First-principles data

We ran LDA on LiSbSe<sub>2</sub> [Cm, #8] (+3% biaxial strain in the (001) plane) and found that its strain energy is 12.98 meV per atom and its average in-plane normal stress (+ tensile, − compressive) is 2.886 GPa.
When AuCaY<sub>6</sub> [P-6m2, #187] is calculated with PET-OMAD-S (machine-learned potential) (remark: without LO-TO splitting), the highest optical phonon frequency at Γ is 205 cm⁻¹.
We ran MACE-MPA-0 (machine-learned potential) on N<sub>6</sub>VZr<sub>5</sub> [C2/m, #12] and found that its bulk modulus is 234 GPa.
We ran HSE03 on HfO<sub>4</sub>V [Pc, #7] (spins ferromagnetic) and found that its maximum local spin moment is 0.780 μ_B.
When N<sub>2</sub>OTi<sub>2</sub> [Cmc2<sub>1</sub>, #36] is calculated with PBE+rVV10L, the electron band mass is 0.95 mₑ.
We ran PBE on NiHgF3 [Pm-3m] (spins ferromagnetic) and found that its near-Fermi-level density of states (DOS, window half-width ≈ 0.4 eV) is 0.404 states/eV per atom, its spin polarisation near the Fermi level is -11.86 % and its maximum local spin moment is 1.725 μ_B.
When CdHgSTe [P3m1, #156] is calculated with PBEsol, the unit-cell edge length a is 4.373 Å, the lattice constant c is 7.172 Å, the mass density is 6.609 g/cm³, the average nearest-neighbor distance ⟨d<sub>NN</sub>⟩ is 2.605 Å, the minimum first-shell distance around Cd is 2.516 Å and the first-shell Cd bond distance (max.) is 2.762 Å.
When FeNi<sub>3</sub> [Fm-3m, #225] is calculated with PBE, the E<sub>form</sub> is 0.02 eV atom⁻¹.
Measurements on TiS2 (C2/m) at ambient pressure find a volume of 39.12 Å³/atom (diffraction). When TiS2 [I-42d] (at 0.5 GPa) is calculated with PBEsol, the average volume per atom is 23.4 Å³ per atom.
We ran MACE-MPA-0+D3(BJ) (machine-learned potential) on AgInSTe [P1, #1] (P1 order with 58% unlike pairs) and found that its average volume per atom is 28.6 Å³ per atom.
When Y3Ni6Si2 [Im-3m] (+1.2% uniaxial strain along [111]) is calculated with PBE (remark: doubtful: the average over energy may be far from the value at the Fermi level itself, and can even change the other way), the near-Fermi-level density of states (DOS, window half-width ≈ 0.4 eV) is 0.768 states/eV per atom.
We ran PBE on InAlSb2 [R3m] (-2% uniaxial strain along [0001]) and found that its strain energy is 3.128 meV per atom and its longitudinal stress in uniaxial tension (+) or compression (−) is -1.491 GPa.